[r2SCAN] YAl (Pm-3m), (211) surface (remark: perhaps lowered by a distortion): surface energy = 1.15 J/m²
[r2SCAN] Zn2TiON2 (P63mc, hexagonal): crystallographic density Dx = 5.18 g/cc, energy relative to the most stable decomposition products = -2 meV per atom, cohesive energy of the solid = 4.60 eV per atom
[HSE06] Cu2AlBS4 (I-4, tetragonal): computed energy gap = 3.02 eV
[r2SCAN] (110) barium iridate surface (C2/c, monoclinic): surface energy = 0.84 J/m²
[r2SCAN+rVV10] BaDyCuTe3 (Cmcm): crystallographic density Dx = 6.72 g/cc, energy relative to the most stable decomposition products = -37 meV per atom
[r2SCAN] K2La2Ti3O10 (I4/mmm, tetragonal): modulus of elasticity in shear = 60 GPa, modulus of elasticity in tension = 154 GPa
[the study of doping limits (r2SCAN, against HSE06's band edges)] TlIn5S6 (P21/m, monoclinic): depth of the n-type pinning level below the bottom of the conduction band = 0.07 eV, EF − EV at the p-type doping limit = 0.46 eV
[r2SCAN] CaMn4Al8 (I4/mmm, tetragonal): magnetic moment per atom = 0.00 μB/atom
[r2SCAN] CaY2S4 (Pnma, orthorhombic): E_f = -2.42 eV per atom
[r2SCAN+rVV10] MnRhBi3 (Cmmm): E_exf (no vdW term) = 13.8 meV/Å^2
[r2SCAN+U+rVV10] Mn7As10O18Cl8 (P-1, triclinic): modulus of elasticity in shear = 11 GPa, modulus of elasticity in tension = 29 GPa
[r2SCAN+rVV10] Sr2CdAs2 (Cmc21, orthorhombic): E_f = -1.15 eV per atom
[r2SCAN+U] Fe11O12 (P-1, triclinic): B0 = 172 GPa
[r2SCAN] NbRh (P4/mmm, tetragonal): mean atomic volume = 15.6 A^3/atom; vs experiment: volume 15.38 Å³/atom (diffraction)
[PBEsol] LaMn4Si2 (Cmmm, orthorhombic): modulus of elasticity in shear = 116 GPa, modulus of elasticity in tension = 280 GPa
[HSE06] Sc2Se2S (C2/m, monoclinic): computed smallest direct gap = 2.37 eV, computed electronic band gap Eg with SOC included = 1.41 eV